{"formula": "BaBiHfNaO6", "sg": "P4_2/mmc, No. 131", "xc": "DFT (r2SCAN)", "volume [Å³ per atom]": 14.2}
{"formula": "BiGaS3", "case": "sheet", "xc": "HSE06@PBE", "theoretical band gap [eV]": 2.50}
{"formula": "HfVSi2", "sg": "Cmmm", "xc": "DFT (r2SCAN)", "remark": "doubtful: it includes the strain energy of another functional's geometry", "formation energy [eV per atom]": -0.30}
{"formula": "C2NbTa", "sg": "R-3m, No. 166", "case": "+2.25% uniaxial strain along [0001]", "xc": "DFT-PBE", "volume [Å³ per atom]": 11.3}
{"formula": "S3SeZr2", "sg": "P3m1, No. 156", "xc": "optB88-vdW", "mean electron effective mass [electron masses]": 0.70}
{"formula": "MgO6Sn5", "sg": "P4mm, No. 99", "case": "+0.75% biaxial strain in the (001) plane", "xc": "SCAN", "hole mass (harmonic mean over directions) [m_e]": 1.387}
{"formula": "AlCo6Cu", "sg": "P4/mmm, No. 123", "xc": "DFT-PBEsol", "volume [Å³ per atom]": 10.8}
{"formula": "MoSi7C8", "sg": "R3m", "xc": "DFT-PBEsol", "volume [Å³ per atom]": 10.6}
{"formula": "galena (lead monosulfide)", "sg": "Fm-3m, No. 225", "case": "+1.5% uniaxial strain along [001]", "observed": "unstrained PbS (galena, Fm-3m): density 7.6 g/cm³", "xc": "DFT-PBEsol", "density [g/cm³]": 7.628, "mean distance to the nearest neighbour [Å]": 2.948, "shortest distance from S to its first shell of neighbours [Å]": 2.948, "longest distance from S to its first shell of neighbours [Å]": 2.997, "mean transverse strain [%]": -0.142}
{"formula": "SnSi3O8", "sg": "P3", "xc": "DFT (r2SCAN)", "volume [Å³ per atom]": 17.5}
{"formula": "CaSe3", "sg": "Pmm2, No. 25", "xc": "PBE+D3(BJ)", "remark": "doubtful", "density of states within about 0.2 eV of the Fermi level [states/eV per atom]": 0.173}
{"formula": "beta-trisilicon tetranitride", "case": "+3.6% uniaxial strain along [1-100], other dimensions held", "xc": "CHGNet 0.3.0 (machine-learned potential)", "energy relative to the unstrained cell [meV/atom]": 13.74, "uniaxial stress, positive in tension [GPa]": 10.91}
{"formula": "GeTi", "sg": "F-43m, No. 216", "xc": "DFT-PBEsol", "remark": "doubtful: the cell is unstable against strain in DFT", "elastic constant C11 [GPa]": 53.13, "elastic constant C12 [GPa]": 71.37, "elastic constant C44 [GPa]": -18.15}
{"formula": "Be3O4Zn", "sg": "Amm2, No. 38", "case": "+2.4% shear strain between [001] and [010]", "xc": "hybrid DFT (HSE06)", "theoretical smallest direct gap [eV]": 5.529}
{"formula": "Sn3Te4Zn", "sg": "Pm-3m, No. 221", "xc": "DFT-PBE", "longitudinal speed of sound in a polycrystal [km/s]": 3.458, "transverse speed of sound in a polycrystal [km/s]": 1.986, "elastic Debye temperature [K]": 209.5}
{"formula": "lithium zirconium nitride (Li2ZrN2)", "sg": "P-3m1, No. 164", "xc": "DFT (LDA)", "mean electronic relative permittivity": 7.689, "long-wavelength refractive index (mean over directions)": 2.773, "birefringence (extraordinary less ordinary index)": -0.628}
{"formula": "Ag2CuIn", "sg": "Pmm2, No. 25", "xc": "DFT-PBEsol", "formation energy [eV per atom]": 0.00}
{"formula": "Hf2V", "sg": "P-3m1", "case": "-2% biaxial strain in the (0001) plane", "xc": "SevenNet-0 (machine-learned potential)", "remark": "doubtful: it relaxed to a cell whose proportions differ from the given one's by over 8%", "energy relative to the unstrained cell [meV/atom]": 10.21, "mean in-plane stress, positive in tension [GPa]": -4.423}
{"formula": "O8PbSiSn2", "sg": "P2, No. 3", "xc": "DFT-PBEsol", "mean electron effective mass [electron masses]": 0.17}
{"formula": "lautite (CuAsS)", "sg": "Pnma", "case": "-1% biaxial strain in the (010) plane", "observed": "unstrained CuAsS (Pnma): volume 19.35 Å³/atom (298 K, diffraction)", "xc": "PET-OMAD-S (machine-learned potential)", "volume [Å³ per atom]": 18.7}
{"formula": "Cd3Pb2Se6Zn", "sg": "P4/mmm, No. 123", "case": "at 2 GPa", "xc": "DFT (r2SCAN)", "volume [Å³ per atom]": 23.9}
{"formula": "perovskite CrInO3", "observed": "a = 5.354, b = 7.548, c = 5.16 Å (1.5 K, neutron powder diffraction, on the paper's own axes)", "xc": "PBE+U", "lattice constant a [Å]": 5.441, "lattice constant b [Å]": 7.719, "lattice constant c [Å]": 5.256}
{"formula": "NbSi2V", "sg": "Immm, No. 71", "xc": "PET-MAD-S 1.6 (machine-learned potential)", "formation energy [eV per atom]": -0.27}
{"formula": "CdO4SnZn", "sg": "Pmc2_1, No. 26", "case": "at 4 GPa", "xc": "PW91", "remark": "doubtful", "hole mass (harmonic mean over directions) [m_e]": 2.574}
{"formula": "HfO9Sr3Ti2", "sg": "Cmmm, No. 65", "case": "-2% biaxial strain in the (001) plane", "xc": "MACE-MPA-0 (machine-learned potential)", "volume [Å³ per atom]": 12.6}
{"formula": "CsI3V", "sg": "P6_3/mmc, No. 194", "case": "spins alternating (0001) planes", "observed": "CsI3V (P63/mmc): volume 38.72 Å³/atom (diffraction)", "xc": "DFT (r2SCAN)", "volume [Å³ per atom]": 40.1}
{"formula": "gallium mononitride (GaN)", "case": "sheet", "xc": "DFT (LDA)", "theoretical band gap [eV]": 2.44}
{"formula": "As2CdGeRb", "sg": "P-1, No. 2", "observed": "a = 8.269, b = 8.452, c = 8.735 Å (single crystal, 173 K, single-crystal X-ray diffraction, on the paper's own axes)", "xc": "DFT-PBE", "lattice constant a [Å]": 8.520, "lattice constant b [Å]": 8.706, "lattice constant c [Å]": 8.914, "density [g/cm³]": 4.753, "mean distance to the nearest neighbour [Å]": 2.726, "shortest distance from Cd to its first shell of neighbours [Å]": 2.674}
{"formula": "GaTe4V", "sg": "P2/m, No. 10", "case": "-1.5% uniaxial strain along [001], other dimensions held", "xc": "PW91", "theoretical band gap [eV]": 0.00}
{"formula": "TaW", "sg": "P3m1", "xc": "DFT-PBEsol", "formation energy [eV per atom]": 0.34}
{"formula": "Mg2ScTa", "sg": "Pmm2, No. 25", "xc": "DFT-PBEsol", "longest distance from Sc to its first shell of neighbours [Å]": 3.175}
{"formula": "O8Te3Zn2", "sg": "C2/c, No. 15", "xc": "DFT-PBEsol", "theoretical smallest direct gap [eV]": 3.233}